First-principles data

Formula	Symmetry	System	experiment	Method	Remark	Result
In$_{2}$SSe	P3m1	ultrathin sheet, 3-layer slab	-	GLLB-SC	-	electron effective mass 0.20 mₑ
B2 AlPt	Pm$\bar{3}$m	(1 1 0)-oriented surface, t$_{film}$ = 8.7 Å	-	PBEsol	-	WF 4.81 eV
AlCrS$_{4}$Zn	Imma	-	-	PBE	-	density ρ 3.561 g/cc; avg. NN distance r$_{NN}$ 2.370 Å; a-axis lattice constant 7.101 Å; unit cell dimension b 7.114 Å; lattice constant c 10.06 Å; mean interatomic distance between chromium and its 6 nearest neighbouring atoms 2.414 Å
C$_{2}$PbSi	P3m1	neutral C vacancy defect (Vac$_{\mathrm{C}}$) (site 4 of 6), 36-atom cell, chemical potentials of the pure elements	-	PBEsol	-	energy of formation 2.82 eV
NbS$_{4}$Te$_{4}$W$_{3}$	R3m	-	-	r2SCAN+D3(BJ)-ATM	-	computed VBM–CBM gap 0.00 eV
Si2GeN4	P1	Sb substituting for Ge (site 2 of 4), 1 in 4	-	PBE	-	a-axis lattice constant 5.840 Å; unit cell dimension b 8.080 Å; lattice constant c 8.062 Å; average bond length at the dopant site (4 nearest neighbors) 2.067 Å; lattice volume change on a per-atom basis 2.833 %
alpha-AlLiO$_{2}$	R$\bar{3}$m	neutral Li vacancy defect (Vac$_{\mathrm{Li}}$), 64-atom cell, chemical potentials of the pure elements	-	LDA	doubtful: it includes the strain energy of another functional's geometry	energy of formation 5.40 eV
As$_{2}$Cu$_{2}$Sr	I4/mmm	(1 0 1)-oriented surface, t$_{film}$ = 7.7 Å	-	RPBE	-	DOS within ~0.2 eV of E$_{F}$ 0.372 states/eV per atom
orthorhombic GeN$_{2}$Zn	-	(1 0 0)-oriented surface, t$_{film}$ = 5.4 Å	-	PBEsol	-	γ$_{surf}$ 1.58 J m⁻²
SnSSe	C2/m	sheet, 2 layers	-	LDA	-	cleavage energy E$_{cl}$ 0.20 J m⁻²
β-Ag$_{2}$Te	P2$_{1}$/c	(0 1 0)-oriented surface, t$_{film}$ = 8.8 Å	-	r2SCAN+D4	doubtful: it includes the strain energy of another functional's geometry	γ$_{surf}$ 0.44 J m⁻²
Ge$_{2}$MoSi$_{2}$W	-	(100) thin film, ~8 Å thick, indexed on the ordered crystal's axes, outermost Ge replaced by Sn	-	PBE	-	WF 4.42 eV
HfO$_{6}$PbSr$_{2}$	P4/mmm	-	-	PBEsol	doubtful	harmonic mean of the directional hole effective masses 1.171 mₑ
NaTh$_{3}$	Pm$\bar{3}$m	neutral Th self-interstitial (Th$_{\mathrm{i}}$), 32-atom supercell, Na-rich conditions	-	r²SCAN	doubtful	energy of formation 0.35 eV
O$_{3}$PbSn	Cmcm	(1 1 0)-oriented surface, t$_{film}$ = 12.4 Å	-	PBE	-	conduction band minimum below the vacuum level 3.62 eV
hexagonal La2O3	P-3m1	(0001) surface, 12.4 Å film	-	PBE	-	VBM depth below vacuum 5.55 eV
In4P3N	P-43m	-	-	LDA	doubtful: it includes the strain energy of another functional's geometry	enthalpy of mixing ΔH$_{mix}$ from the F$\bar{4}$3m end members InP and InN 101.0 meV/atom
orthorhombic GeSe	-	ultrathin sheet, 1-layer	GeSe (Pnma): electron affinity = 4.27 eV (ionisation energy less the band gap)	LDA	-	conduction band minimum below the vacuum level 3.54 eV
N$_{2}$OSi$_{2}$	-	(110) thin film, thickness ≈ 9 Å, Sb substituted for the outermost N	-	PBE	-	VBM depth below vacuum 4.94 eV
Bi$_{2}$Sb$_{2}$SeTe$_{5}$	P1	neutral antisite Bi on the Sb sublattice (Bi$_{\mathrm{Sb}}$) (next to 1 Se and 5 Te), 30-atom cell, chemical potentials of the pure elements	-	LDA	-	energy of formation -0.20 eV
Ge$_{3}$Si	R3m	(11$\bar{2}$0)-oriented surface, H-terminated 8.0 Å slab	-	HSE06@PBE	-	VBM depth below vacuum 4.85 eV
VO2	Pnma	(001) surface, 4.2 Å film	-	PET-OMat-S (machine-learned potential)	-	γ$_{surf}$ 0.78 J m⁻²
CdMgTe$_{2}$	P3m1	(11$\bar{2}$0)-oriented surface, t$_{film}$ = 6.9 Å	-	HSE06@PBE	-	conduction band minimum below the vacuum level 3.13 eV
Mg4ZnO5	R-3m	Al substituting for Mg (site 2 of 2), 1 in 16	-	LDA	-	computed largest eigenvalue gap in the neighborhood of the Fermi level 3.070 eV; computed energy of the lowest unoccupied state relative to the highest occupied state 0.000 eV